Benchmark for LiAg2Al (Fm-3m)

Lattice constant a. Calculations give 6.238 Å with PBEsol and 6.275 Å with r2SCAN. Experiment gives 6.316 Å (diffraction).

Volume. Calculations give 15.18 Å³/atom with PBE+D3, 15.52 Å³/atom with r2SCAN, 15.8 Å³/atom with HSE06, 15.5 Å³/atom with r2SCAN+SOC, 15.53 Å³/atom with rSCAN, 15.94 Å³/atom with PBE, 15.91 Å³/atom with PET-OMat-S (machine-learned potential), 15.43 Å³/atom with WC, 14.66 Å³/atom with LDA, 15.01 Å³/atom with PBE+D3(BJ), 15.82 Å³/atom with optB88-vdW, 15.31 Å³/atom with r2SCAN+rVV10, 16.63 Å³/atom with LAK and 15.17 Å³/atom with PBEsol. Measurements give 15.74 Å³/atom (diffraction).